Simulation summary

formula  space group  system  theory  remark  result  measured
body-centered tetragonal In  -  -  WC  -  C33 42.88 GPa; C44 9.46 GPa; Poisson's ratio νH in the Hill approximation 0.464  C33 = 45.15 GPa (bct, single crystal, 300 K), C44 = 6.52 GPa (tetragonal, single crystal), Poisson's ratio = 0.455 (A6 (tetragonal))
Na2Bi2S3Se  Imm2  -2.4% uniaxial strain along [010]  GGA-PBE  -  unit cell dimension a 5.748 angstrom; b-axis length 5.656 angstrom; cell length c 12.02 angstrom; crystallographic density Dx 5.433 g/cm³; mean nearest-neighbour (NN) spacing 2.822 angstrom; smallest first-neighbour distance of sodium 2.830 angstrom  -
orthorhombic Ga2AlNAs2  Imm2  -  MACE-MPA-0+D3(BJ) (machine-learned potential)  doubtful: it relaxed to a cell whose proportions differ from the given one's by over 8%  bulk elastic modulus 89 GPa  -
trigonal PbCdS2  P3m1  at 1 GPa  GLLB-SC  doubtful  harmonic mean of the directional hole effective masses 0.834 m_e  -
diamond-cubic Si  Fd-3m  at 1.5 GPa  PET-OMAD-S (machine-learned potential)  -  volume per atom 19.7 Å3/atom  Si (Fd-3m) at ambient pressure: volume = 20.02 Å³/atom (300 K, diffraction)
trigonal YLuO3  P3m1  ε_biax = +1.5% in the (0001) plane  LAK  doubtful  electron effective mass 0.87 m_e  -
cubic YScO3  Pm-3m  -  GGA-PBE  -  computed lowest direct bandgap 2.359 eV  -
cubic elpasolite Cs2NaFeF6  -  -  GGA-PBE  -  net magnetization 0.50 Bohr magnetons per atom  -